With rev-vdW-DF2, we obtain for Ge1 S2 Sb2 Te2 in R3m (remark: doubtful: it includes the strain energy of another functional's geometry) a formation energy from the elements of -0.17 eV atom⁻¹.
Calculations on a neutral oxygen vacancy (V_O) (site 2 of 6) in lead zirconium titanium oxide (Pb3ZrTi2O9) in Pmm2 (30-atom cell, chemical potentials of the pure elements) with MACE-MPA-0+D3(BJ) (machine-learned potential) yield a defect formation energy of 4.94 eV.
Calculations on half-Heusler YPtSb with DFT (PBE) yield a compression modulus of 96 GPa.
Calculations on a neutral silicon vacancy (V_Si) in S4 Si1 Sn1 in P-4m2 (periodic cell with 24 atoms) with PBE+D3(BJ) (remark: doubtful: the moment doesn't fit the electron count, so bands are partly filled on this k-mesh) yield a total magnetic moment per cell of 2.226 μ_B and a largest atomic spin magnetic moment of 0.302 μ_B.
With DFT-LDA, we obtain for a free-standing 2D crystal of indium sulfide (InS) in P6_3/mmc (number of layers: 1) a calculated direct gap E_g,dir of 2.001 eV. Experimentally, bulk InS (orthorhombic, Pnnm) has a smallest direct gap of 2.58 eV (single crystal, 10 K, optical absorption).
With DFT (PBEsol), we obtain for neutral hydrogen at an interstitial site (H_i) in Be-Ni compound Be3Ni in I4/mmm (in the beryllium-rich limit, using a cell of 36 atoms) a defect formation energy of 0.46 eV.
Calculations on a free-standing 2D crystal of Hf1 Pt1 S2 Se2 in Pm (2 layers thick) with HSE06@PBE (remark: doubtful) yield an electron affinity of 5.38 eV.
Calculations on neutral molybdenum on the sulfur site (Mo_S) in a sheet of molybdenum sulfide (MoS2) (in the molybdenum-rich limit, using a cell of 36 atoms) with DFT (PBE) yield a defect formation energy of 3.82 eV.
Calculations on a B2 NiMn(110) slab in Pm-3m (4.1-Å-thick slab) with r2SCAN meta-GGA yield a density of states N(E) averaged over approximately E_F ± 0.2 eV of 0.479 states/eV per atom, a spin polarization near the Fermi level of -32.37 % and a largest atomic spin magnetic moment of 3.931 μ_B.
With DFT (PBEsol), we obtain for the (100) surface of AgCuAl in Imm2 (6.0 Å film) a density of states N(E) averaged over approximately E_F ± 0.2 eV of 0.328 states/eV per atom.
With HSE06@PBE, we obtain for the (11-20) surface plane of cesium oxide (Cs2O) in R-3m (10.7-Å-thick slab) a calculated VBM–CBM gap of 1.81 eV. When bulk Cs2O (R-3m) is measured, the band gap is 1.65 eV (powder, 4.2 K, optical absorption).
Calculations on the (010) surface plane of iridium platinum oxide (IrPtO4) in Cmmm (12.9-Å-thick slab) with PBE+rVV10L yield a calculated VBM–CBM gap of 0.00 eV.
With PBE+D3(BJ), we obtain for Cr1 Si1 Te3 in R-3 a unit-cell edge length a of 6.751 angstrom, a unit cell dimension c of 19.89 angstrom, a density of 5.875 g/cm3, a mean NN distance of 2.521 angstrom and an avg. interlayer spacing of 6.628 angstrom. In the lab, it shows a = 6.76, c = 20.67 Å (rhombohedral layered, hexagonal setting, X-ray diffraction) and a density of 5.621 g/cm³ (hexagonal, calculated from X-ray cell).
With DFT (PBEsol), we obtain for a neutral Ga-on-In antisite (site 3 of 3) in In5GaP6 in P-4m2 (24-atom cell) an average outward breathing displacement of the defect's nearest neighbours of -0.141 angstrom and a largest host-atom relaxation distance of 0.143 angstrom.
Calculations on a (100) slab of tantalum zirconium nitride (TaZrN) (approximately 8 Å thick) with DFT (PBEsol) yield a density of states N(E) averaged over approximately E_F ± 0.2 eV of 0.838 states/eV per atom.
Calculations on a neutral molybdenum vacancy (V_Mo) (site 2 of 2) in Mo1 S2 Se2 W1 in Pm (periodic cell with 24 atoms) with rVV10 yield a calculated gap between the highest occupied and lowest unoccupied levels of 0.019 eV.